## C14 Laves phase BaMg2
r2SCAN+rVV10 results
net magnetization: 0.00 μ_B/atom

## Te2SO7 [Pmn2_1, #31]
r2SCAN+D4 results
E_form: -1.25 eV atom⁻¹

## Zn17RhW18N36 [C2/m, #12]
r2SCANh results
V/N: 9.8 A^3/atom

## GeS2 [I-42d]
r2SCAN meta-GGA results
E_form: -0.40 eV atom⁻¹
observed: GeS2 (P21/c): formation enthalpy = -125 kJ/mol (at 298 K, by fluorine bomb calorimetry)

## SnV4O12 [C2, #5]
HSE06 hybrid DFT results
calculated minimum direct band gap: 4.48 eV
calculated density: 3.37 g/cm³
signed distance to the hull of all other phases (positive above): 40 meV atom⁻¹

## Rb6AlSb3 (10-1) surface [P2_1/m, #11]
RPBE results
remark: relaxed again to an a axis 7% longer than its try's
C adsorption energy (RPBE): 4.22 eV

## K2Cu3Ge5O14 [P-1, #2]
r2SCAN+U results
V/N: 13.5 A^3/atom

## Pd2MnIn [Fm-3m], (111) surface
r2SCAN meta-GGA results
E_surf: 1.40 J m⁻²

## Pd4PbGeAs2 [Imm2, #44]
r2SCAN+rVV10 results
calculated density: 9.89 g/cm³
signed distance to the hull of all other phases (positive above): 54 meV atom⁻¹
cohesive energy (E_coh): 4.25 eV atom⁻¹
DOS at E_F: 0.37 per eV per atom

## Ag2MnSnTe4 [I-42m]
r2SCAN meta-GGA results
K_0: 41 GPa

## TaMnRu2 [Fm-3m]
r2SCAN meta-GGA results
net magnetization: 0.00 μ_B/atom

## Ta2O3(TeO3)2 [P2_1/c, #14]
HSE06 hybrid DFT results
net magnetization: 0.00 μ_B/atom

## Hg2CdSe2S (100) surface [Cmc2_1, #36]
HSE06, as a correction to r2SCAN+rVV10 results
HSE06 ionization potential: 5.95 eV
electron affinity χ of the lowest-energy surface calculated with HSE06: 5.28 eV

## Nb5In2 [C2/m, #12]
r2SCAN+rVV10 results
elastic shear modulus: 56 GPa
modulus of elasticity in tension: 151 GPa

## MoSiB [Cmcm]
r2SCAN meta-GGA results
V/N: 10.9 A^3/atom

## TaVO4 [I4_1md, #109]
a search for hops corrected in HSE06 (with a learned potential, which alone relaxed some or all structures) results
3D migration barrier of interstitial H (HSE06): 1.046 eV

## BiBO3 [P2_1/c, #14]
r2SCAN meta-GGA results
calculated density: 6.77 g/cm³
signed distance to the hull of all other phases (positive above): 0 meV atom⁻¹
cohesive energy (E_coh): 5.38 eV atom⁻¹

## alpha-PbO2-type SnO2 [Pbcn]
r2SCANh results
net magnetization: 0.00 μ_B/atom

## BaTi4O9 [Pmmn, #59]
r2SCAN meta-GGA results
static dielectric constant κ: 46.1
observed: static permittivity = 38 (ceramic, at 4.0 GHz)

## SrLuCuS3 [Cmcm, #63]
HSE06 hybrid DFT results
calculated band gap E_g: 2.26 eV

## NiPdSi2 [P2_1/m, #11]
GGA-PBEsol results
calculated density: 6.95 g/cm³
signed distance to the hull of all other phases (positive above): 15 meV atom⁻¹
DOS at E_F: 0.33 per eV per atom

## VNi15Al4 [R-3m]
r2SCAN, from the Fermi surface results
direction-averaged plasma frequency: 2.51 eV

## dolerophanite (Cu2O(SO4))
r2SCAN+U results
calculated density: 4.16 g/cm³
signed distance to the hull of all other phases (positive above): 10 meV atom⁻¹
observed: density = 4.17 g/cm³ (dolerophanite, specific gravity)

## Li2PtSb [F-43m, #216]
r2SCAN meta-GGA results
net magnetization: 0.00 μ_B/atom

## Cu2MgSiS4 [Pmn2_1, #31]
the study of doping limits (r2SCAN+rVV10, against HSE06's band edges) results
n-type doping limit below the conduction band minimum: 2.05 eV
p-type doping limit above the VBM: 0.14 eV
doping limit (lesser of n-type and p-type): 0.14 eV

## Zr5CuPb3 [P6_3/mcm, #193]
r2SCAN+rVV10 results
average energy of a set of vacancies: 2.02 eV

## La3Ga5O12 [Ia-3d, #230], F(i)
r2SCAN, against HSE06's band edges results
position of the defect's donor level below E_CBM: 2.98 eV
ionization energy of the deepest defect level, measured from the nearer band edge: 1.80 eV
acceptor level above the VBM: 1.80 eV

## cubic BAs [F-43m]
derived from a search for surface states (r2SCAN) results
surface-to-bulk band gap ratio (semilocal DFT): 34 %

## GeAs4Te7 [P-3m1, #164]
r2SCAN+D4 results
net magnetization: 0.00 μ_B/atom

## Mg2CdSe3 [Cmc21], (010) surface
r2SCAN meta-GGA results
E_surf: 0.44 J m⁻²

## Nd4Mg7Ge6 [C2/m, #12]
r2SCAN meta-GGA results
calculated density: 5.06 g/cm³
signed distance to the hull of all other phases (positive above): -4 meV atom⁻¹
DOS at E_F: 0.41 per eV per atom

## B2 OsAl (110) surface
r2SCAN+rVV10 results
WF: 4.98 eV